| crystal | symmetry | system | lab value | method | remark | result |
|---|---|---|---|---|---|---|
| orthorhombic Cu2CoPtAl4 | Cmmm, orthorhombic | +1% biaxial strain in the (100) plane | - | DFT-PBEsol | - | total magnetic moment per atom 0.06 μB/atom |
| h-BN | P63/mmc, hexagonal | -0.75% biaxial strain in the (0001) plane | unstrained BN (P63/mmc): volume 9.04 Å³/atom (diffraction) | GFN1-xTB (tight binding) | - | volume per atom 9.1 Å3/atom |
| hexagonal Ca3NbCAs2 | P-6m2, hexagonal | - | - | DFT-r2SCAN | - | computed bandgap 0.00 eV |
| monoclinic SnZnO2 | Cm, monoclinic | - | - | HSE06@PBE | - | computed bandgap 2.24 eV |
| monoclinic Mo4HgPb | C2/m, monoclinic | - | - | DFT-PBEsol | - | a 10.01 angstrom; unit-cell parameter b 3.317 angstrom; cell parameter along the c axis 6.599 angstrom; theoretical density 12.70 g/cc; mean nearest-neighbour (NN) spacing 2.733 angstrom; lattice parameter β (conventional cell) 109.2 deg |
| monoclinic HfGe2Si3N8 | Cm, monoclinic | +0.8% uniaxial strain along [001] | - | DFT-PBEsol | doubtful | hole effective mass (harmonic mean over directions) 0.656 m₀ |
| fluorite-type CoSi2 | Fm-3m | at 1.5 GPa | - | DFT-PBE | - | computed bandgap 0.00 eV |
| ordered GeS0.5Se0.5 | - | 2D sheet, +2.4% biaxial strain in its plane | - | DFT-PBEsol | - | computed smallest direct gap 1.498 eV |
| trigonal Sc2Ge2Te5 | P-3m1, trigonal | - | - | rVV10 | - | single-crystal elastic constant C13 20.49 GPa; single-crystal elastic constant C33 54.99 GPa; single-crystal elastic constant C44 16.96 GPa |
| beta-tin Si | - | - | - | GFN1-xTB (tight binding) | - | near-Fermi-level density of states (DOS, window half-width ≈ 0.2 eV) 0.535 states/eV per atom; ⟨vF⟩ 7.966 10⁵ m/s |
| tetragonal ordered CdTe0.5S0.5 | P-4m2, tetragonal | - | - | Stillinger-Weber (force field) | - | volume per atom 29.1 Å3/atom |
| rhombohedral V2O3 | - | - | volume 9.88 Å³/atom (diffraction) | PET-OMat-S (machine-learned potential) | doubtful: it relaxed to a cell whose proportions differ from the given one's by over 8% | volume per atom 10.7 Å3/atom |
| WC-type TaN | - | +3.6% uniaxial strain along [0001] | - | DFT-PBEsol | without LO-TO splitting | highest Γ-point phonon frequency 500 1/cm |
| spinel Sn3N4 | - | - | - | MACE-MPA-0 (machine-learned potential) | - | heat of formation 0.12 eV atom⁻¹ |
| wurtzite MgTe | - | -4.5% biaxial strain in the (0001) plane, other dimensions held | unstrained MgTe (β, wurtzite, P63mc): band gap 3.49 eV (direct) | HSE06@PBE | - | computed smallest direct gap 3.566 eV |
| triclinic MgCdZn2O4 | P1, triclinic | P1 order with 73% unlike pairs | - | DFT-PBE | - | heat of formation -1.62 eV atom⁻¹ |
| B2 NiAl | Pm-3m, cubic | - | density 5.86 g/cm³, a = 2.881 Å (B2) | DFT-PBE | - | theoretical density 5.874 g/cc; mean nearest-neighbour (NN) spacing 2.506 angstrom; a 2.893 angstrom; Ni-site bond length averaged over the 12 nearest neighbours 2.635 angstrom |
| zinc-blende ZnS | - | - | volume 19.09 Å³/atom (diffraction) | Stillinger-Weber (force field) | - | volume per atom 19.8 Å3/atom |
| rhombohedral RbLaS2 | R-3m, rhombohedral | +0.8% uniaxial strain along [0001] | - | DFT-PBE | - | average electron effective mass 0.66 m₀ |
| tetragonal Ti4H5 | P-42m, tetragonal | - | - | PET-OMat-S (machine-learned potential) | - | volume per atom 9.1 Å3/atom |
| K8GaNbO8 | C2/m | - | - | DFT (LDA) | doubtful: it relaxed to a cell whose proportions differ from the given one's by over 8% | volume per atom 17.7 Å3/atom |
| trigonal Ga2Al3BSb6 | P3m1, trigonal | - | - | DFT-PBE | - | heat of formation 0.04 eV atom⁻¹ |
| SnPtSe4 | - | 2D sheet | - | WC | - | computed smallest direct gap 1.289 eV |
| monoclinic TaVO5 | P21/m, monoclinic | - | TaVO5 (Pnma): volume 16.19 Å³/atom (diffraction) | DFT-r2SCAN | - | volume per atom 12.9 Å3/atom |
| MgO | - | 2D sheet | - | DFT-PBEsol | - | average in-plane Young's modulus Y2D 120.5 N/m |
| tetragonal Ba2PbHfO6 | P4/mmm, tetragonal | - | - | DFT-PBEsol | - | computed bandgap 1.57 eV |
| Sc2O2S | P63/mmc | +1.5% uniaxial strain along [1-100] | - | revPBE | - | hole effective mass (harmonic mean over directions) 0.844 m₀ |
| rhombohedral LaSc2LuO6 | R3, rhombohedral | - | - | DFT-PBEsol | doubtful | hole effective mass (harmonic mean over directions) 2.265 m₀ |
| LiYCu4 | F-43m | - | - | DFT (LDA) | - | heat of formation -0.18 eV atom⁻¹ |
| monoclinic TaHfSe4 | P2/m, monoclinic | - | - | AM05 | - | near-Fermi-level density of states (DOS, window half-width ≈ 0.2 eV) 0.354 states/eV per atom |
| orthorhombic Li7Sn2 | Cmmm, orthorhombic | +0.5% uniaxial strain along [010] | - | r2SCAN+rVV10 | - | computed bandgap 0.00 eV |
| Zr2HfSiO8 | Cmm2 | - | - | MACE-MPA-0 (machine-learned potential) | - | minimum optical phonon frequency ω_min at the Γ point (imaginary modes negative) 44.39 1/cm |